First-principles data

compound  space group  system  theory  remark  result  measured
ordered Si0.5Ge0.5  R3m, no. 160  -  PBEsol  -  lowest optical-branch frequency at the BZ center (negative for an imaginary mode) 82.26 cm^-1  -
CuTaS3  Pnma, no. 62  (001) plane strained biaxially by -1.2%  PBEsol  -  a 9.268 Å; lattice constant b 3.427 Å; cell length c 11.81 Å; crystallographic density Dx 6.033 g/cm3; mean nearest-neighbour distance 2.260 Å; minimum distance from S to its nearest neighbors 2.242 Å  CuTaS3 (Pnma): a = 9.49, b = 3.53, c = 11.82 Å (diffraction, on the paper's own axes)
ordered Hf0.5Zr0.5Br4  P2, no. 3  using the HfZrCl8 cell parameters  PBE+D3(BJ)  -  hole conductivity effective mass (directional harmonic mean) 0.711 m₀  -
Ge5Si7  Cm, no. 8  (001) plane strained biaxially by -1%  Tersoff (force field)  -  cell volume per atom 20.8 A^3/atom  -
GaAl3N4  P-43m  -  WC  -  calculated energy gap 3.33 eV  Al0.75Ga0.25N (alloy, wurtzite, P63mc): band gap 5.25 eV (film, 300 K, deep-UV photoluminescence)
ordered GeTe0.5Se0.5  -  2D slab, uniaxial strain εxx = +1%, x ∥ shortest lattice vector  PBE  -  a 4.147 Å; lattice constant b 4.345 Å; mean nearest-neighbour distance 2.625 Å; thickness t measured between outermost atomic centres 2.825 Å; minimum distance from Se to its nearest neighbors 2.526 Å; maximum first-shell Se–neighbour separation r_max 2.697 Å  -
AlGa2PAs2  Imm2, no. 44  -  PET-OMAD-S (machine-learned potential)  without LO-TO splitting  highest Γ-point phonon frequency 411 cm^-1  -
ordered Mg0.25Zn0.75S  P-43m, no. 215  -1.5% biaxial strain in (111), no Poisson relaxation  PBE  -  mean nearest-neighbour distance 2.351 Å; minimum distance from Zn to its nearest neighbors 2.341 Å; maximum first-shell Zn–neighbour separation r_max 2.349 Å  -
InGaNSb  P3m1, no. 156  -  PET-OMat-S (machine-learned potential)  -  shear modulus (VRH average) 18.02 GPa; Hill-averaged Young's modulus 49.38 GPa; elastic tensor component C11 90.41 GPa; elastic tensor component C12 56.99 GPa; elastic tensor component C13 39.65 GPa; elastic tensor component C33 116.1 GPa  -
wurtzite aluminum antimonide  -  -  WC  -  cell volume per atom 29.1 A^3/atom  AlSb (F-43m): volume 28.86 Å³/atom (diffraction)
LaSnPd2  P4/mmm, no. 123  -  PBE  without LO-TO splitting  highest Γ-point phonon frequency 135 cm^-1  -
RhCo  P-6m2, no. 187  (0001) plane strained biaxially by +2%  PET-OMat-S (machine-learned potential)  -  elastic strain energy 10.46 meV/atom; avg. in-plane stress (+ = tension) 6.414 GPa  -